At the PBE0 level, ordered Cd0.5Hg0.5Te (P-4m2) shows a computed band gap of 1.22 eV. At the r2SCAN level, the (11-20) surface of BaMg2P2 (P-3m1) (13.2 Å film) shows a computed band gap of 1.74 eV. At the HSE06 level, the (10-10) surface of w-BN (P63mc) (11.0 Å film) shows a computed band gap of 5.25 eV. In the lab, bulk BN (hexagonal, P63/mmc) shows a band gap of 6.4 eV (approximate). At the PBE level, a (1 1 0)-oriented surface of B2 FeCo (Pm-3m) (4.0 Å thick film) shows a computed band gap of 0.00 eV. Experiment gives bulk FeCo (phase not stated) a band gap of 0 eV (metallic, no gap). At the r2SCANh level, antiperovskite Ca3SnO (Pm-3m) shows a computed band gap of 0.49 eV. According to PBE0@PBE, a 2D sheet of HfZrPtS6 has a computed band gap of 2.85 eV. At the r2SCAN+D3(BJ) level, MnBi2Te4 (R-3m) shows a computed band gap of 0.84 eV. As measured, it has a band gap of 0.17 eV (single crystal, 30 K, infrared interband onset). At the HSE06@PBE level, beta-Zr2N2S shows a computed band gap of 1.64 eV. Experiment gives Zr2N2S (P63/mmc) an optical gap of 2.9 eV (film, nanostructure, 99 nm, ellipsometry). At the WC level, a (0 1 0)-oriented surface of TiPdSi2 (P2_1/m) (3.5 Å thick film) shows a computed band gap of 0.00 eV. At the LDA level, a (0 1 0)-oriented surface of Pb2Si (Imm2) (13.9 Å thick film) shows a computed band gap of 0.00 eV. According to r2SCAN, ScInGa2Al2N6 (Cm) has a computed band gap of 2.45 eV. According to PBE+D3, SiO2 (Cc) has a computed band gap of 5.88 eV. When SiO2 (phase not stated) is measured, the band gap is 9.0 eV (indirect). At the MS2 level, HfNbTe4 (P2/m) shows a computed band gap of 0.00 eV. At the PBE0@PBE level, orthorhombic ZnGeN2 (Pna21) shows a computed band gap of 3.95 eV. Measurements on it find a band gap of 3.2 eV. At the LDA (VWN) level, a sheet of 1T-TiSe2 (P-3m1) (2 layers) shows a computed band gap of 0.00 eV. When TiSe2 (normal phase, 2 trilayers, P-3m1) is measured, the band gap is 0.05 eV (few layers, film, 2 layers, 300 K, ARPES lineshape fitting). At the HSE03 level, a (1 0 0)-oriented surface of LaCuOSe (P4/nmm) (8.0 Å thick film) shows a computed band gap of 2.27 eV. In the lab, bulk LaCuOSe (P4/nmm) shows a band gap of 2.8 eV (direct).